First-principles data

compound	symmetry	case	method	result	experiment
MgHgZn2Te4	Amm2	+2% biaxial strain in the (010) plane	HSE	calculated smallest direct gap 1.175 eV; energy relative to the unstrained cell 6.045 meV/atom; mean in-plane stress, positive in tension 1.563 GPa	-
CoRu$_{8}$	I4/mmm, #139	-	SevenNet-0 (machine-learned potential)	volume 14 Å³/atom	-
EuAuBi	P63/mmc	-	r²SCAN	energy of formation -0.8 eV/atom	-
PdTe$_{2}$Br$_{6}$	P$\bar{1}$, #2	at 8 gigapascals	DFT-LDA	hole mass (harmonic mean over directions) 0.587 m_e	-
Ca2Ir2Pb	Immm	-	GGA-PBEsol	volume 22 Å³/atom	-
CdMg2ZnS4	P3m1	-	optPBE-vdW	elastic constant C13 38.28 GPa; elastic constant C33 102.1 GPa; elastic constant C44 17.13 GPa; Poisson's ratio (Hill average) 0.342; longitudinal speed of sound in a polycrystal 5.155 km/s; transverse speed of sound in a polycrystal 2.527 km/s	-
PbFBr	-	sheet, fixed PbFI cell	r²SCAN	hole mass (harmonic mean over directions) 0.998 m_e	-
Ga$_{2}$Al$_{2}$PSb$_{3}$	P1, #1	-	HSE	volume 27 Å³/atom	-
BaAlAsPO8	P3m1	+3.6% shear strain between [1-100] and [0001]	r²SCAN	mean distance to the nearest neighbour 1.725 Å; shortest distance from As to its first shell of neighbours 1.662 Å; longest distance from As to its first shell of neighbours 1.674 Å	-
Mn$_{4}$AuC$_{2}$As	P$\bar{6}$m2, #187	-	PBEsol+SOC	net moment 1.1 μB/atom	-
KLiNb2S6	R3	+2% biaxial strain in the (10-10) plane	GGA-PBEsol	hole mass (harmonic mean over directions) 0.659 m_e; energy relative to the unstrained cell 2.783 meV/atom; mean in-plane stress, positive in tension 0.944 GPa	-
epsilon-FeSi	-	-	PET-OMAD-S (machine-learned potential)	bulk modulus 214 GPa	bulk modulus = 172 GPa (B20, powder, X-ray diffraction in multianvil apparatus)